| Formula | Symmetry | Case | Theory | Remark | Highest-frequency Γ mode without LO–TO splitting [cm⁻¹] | experimental value |
|---|---|---|---|---|---|---|
| Ti₂Fe₂RhNiAl₂ | P4̄m2, #115 | - | PET-OMat-S (machine-learned potential) | without LO-TO splitting | 392 | - |
| NbNi₂CoAl₂ | Pmma, #51 | - | SevenNet-0 (machine-learned potential) | without LO-TO splitting | 358 | - |
| CdZr₃N | Cmcm, #63 | - | DFT-PBEsol | without LO-TO splitting | 554 | - |
| ZrNbN | P4/nmm, #129 | - | DFT-PBEsol | without LO-TO splitting | 550 | - |
| Co₄AgPd | P4/mmm, #123 | - | PET-OMat-S (machine-learned potential) | without LO-TO splitting | 251 | - |
| Ba₃Hg₄Ge₂ | C2/m, #12 | - | PET-MAD-S 1.6 (machine-learned potential) | without LO-TO splitting | 149 | - |
| Li₄MgP₂ | R3̄m, #166 | - | MACE-MPA-0 (machine-learned potential) | without LO-TO splitting | 460 | - |
| Ba₅AgZn₄ | P4/mmm, #123 | - | DFT-PBEsol | without LO-TO splitting | 104 | - |
| Mg₄IrNiIn₂ | P6̄m2, #187 | - | DFT-HSE06 | without LO-TO splitting | 300 | - |
| MgZnIn₂ | R3̄m, #166 | - | DFT-PBEsol | without LO-TO splitting | 234 | - |
| Ge₅S₃Se₂ | Immm, #71 | - | PET-MAD-S 1.6 (machine-learned potential) | without LO-TO splitting | 216 | - |
| Fe₉Co₂Pd | P4/mmm, #123 | - | DFT (LDA) | without LO-TO splitting | 324 | - |
| MgZr₂Mo | P4/mmm, #123 | - | DFT-PBEsol | without LO-TO splitting | 256 | - |
| C9H9ClO3 | P21 | at 1.5 GPa | r2SCAN+D3(BJ) | without LO-TO splitting | 3242 | - |
| CaSn₂S₃ | I4/mmm, #139 | - | PET-OMAD-S (machine-learned potential) | without LO-TO splitting | 224 | - |
| Sn₂Ge₇Si | Cm, #8 | - | PET-OMAD-S (machine-learned potential) | without LO-TO splitting | 362 | - |
| V4GaB | P4/mcc | - | PET-OMAD-S (machine-learned potential) | without LO-TO splitting | 613 | - |
| Cs4HfO4 | C2/m | - | MACE-MPA-0 (machine-learned potential) | without LO-TO splitting | 644 | - |
| double perovskite Ba₂YNbO₆ | - | - | DFT-PBEsol | without LO-TO splitting | 805 | highest zone-centre phonon 806 cm⁻¹ (powder, Raman) |
| LuCuO2 | P63/mmc | - | DFT-PBEsol | without LO-TO splitting | 738 | - |
| Cd₂Zn₂TeS₃ | Cm, #8 | - | MACE-MPA-0 (machine-learned potential) | without LO-TO splitting | 278 | - |
| Sb₂CuCS₂ | P3m1, #156 | - | DFT-PBEsol | without LO-TO splitting | 352 | - |
| Zr₄Pt₄SiGe₃ | Pm, #6 | - | PET-OMAD-S (machine-learned potential) | without LO-TO splitting | 359 | - |
| Mg₄LaGa₃ | P4/mmm, #123 | - | DFT-HSE06 | without LO-TO splitting | 272 | - |
| ZnAl₄P₄S | R3m, #160 | - | DFT-PBEsol | without LO-TO splitting | 472 | - |
| HgInGa₄Se₈ | P4̄2m, #111 | - | PET-OMAD-S (machine-learned potential) | without LO-TO splitting | 259 | - |
| TaIrCuIn | F-43m | - | PET-OMat-S (machine-learned potential) | without LO-TO splitting | 174 | - |
| NbAgCu₄ | F4̄3m, #216 | - | DFT-HSE06 | without LO-TO splitting | 342 | - |
| MnRuRhGe | F4̄3m, #216 | - | DFT (LDA) | without LO-TO splitting | 248 | - |
| Cd₃Hg₂S₅ | Imm2, #44 | - | BEEF-vdW | without LO-TO splitting | 266 | - |
| Hg2Al3GaTe8 | C2 | - | PET-OMAD-S (machine-learned potential) | without LO-TO splitting | 335 | - |
| Pt₂NiCo₃ | C2/m, #12 | - | PET-OMat-S (machine-learned potential) | without LO-TO splitting | 262 | - |